Calculated properties

r²SCAN+rVV10 predicts that LiSn2Se3 [P-3m1] has a magnetic moment per atom of 0.00 μB per atom.
r2SCAN meta-GGA predicts that cubic Sc3InO [Pm-3m] has a crystallographic density D_x of 5.06 g/cm^3, a formation energy with respect to competing phases of -25 meV atom⁻¹, an E_coh per atom of 5.08 eV per atom and a density of states at the Fermi level of 0.65 per eV per atom.
HSE06 hybrid DFT predicts that orthorhombic CsCu2InTe3 [Ama2] has a calculated band-gap energy of 0.40 eV.
r²SCAN+rVV10 predicts that monoclinic TlNbOF4 [C2] has a mean atomic volume of 15.5 Å^3/atom.
HSE06 hybrid DFT gives M'-yttrium tantalate a calculated smallest valence-to-conduction band separation at the same k-point of 6.15 eV, a crystallographic density D_x of 7.53 g/cm^3 and a formation energy with respect to competing phases of -61 meV atom⁻¹. Measurements on YTaO4 (C2/c) find an optical gap of 5.0 eV (single crystal, absorption edge from Tauc plots of polarized transmittance). Measurements on YTaO4 (M' monoclinic, P2/c) find a density of 7.55 g/cm³ (lightly doped phosphor).
r²SCAN with spin-orbit coupling predicts that orthorhombic BaIn2Te4 [Cccm] has a r2SCAN spin splitting at the valence band maximum of 0.000 meV, a valence-band-edge Rashba constant calculated with r²SCAN of 0.00 eV Å, a r2SCAN spin splitting at the conduction band minimum of 0.000 meV, an α_R (CBM, r2SCAN) of 0.00 eV Å and a valley splitting at the valence band maximum (r2SCAN) of 0.000 meV.
r²SCAN+rVV10 predicts that tetragonal zinc nitride fluoride [P41212] has a crystallographic density D_x of 4.95 g/cm^3, a formation energy with respect to competing phases of 3 meV atom⁻¹ and an E_coh per atom of 3.28 eV per atom.
r²SCAN+rVV10 gives tetragonal Cd3ZnAl8Te16 [P-4] a mean atomic volume of 31.8 Å^3/atom.